zinc-blende GaN (space group F-43m) / PET-OMat-S (machine-learned potential) / mean atomic volume: 12 Å3/atom [expt.: GaN (P63mc): volume = 11.52 Å³/atom (diffraction)]
Ti2N2S (space group No. 36), pressurized to 2 GPa / r2SCAN+rVV10 / calculated band-gap energy: 1.7 eV
CsCoAs3O9 (space group No. 1) / PBE+U / cell length a: 7.145 Å / b-axis lattice constant: 7.152 Å / c-axis length: 10.43 Å
Ni2InSb (space group Pmn21), +3.6% shear strain between [001] and [010] / GGA-PBE (remark: doubtful: the k-mesh, or the interpolation on it, may be too coarse) / N(E) within ~0.2 eV of E_F: 0.388 states/eV per atom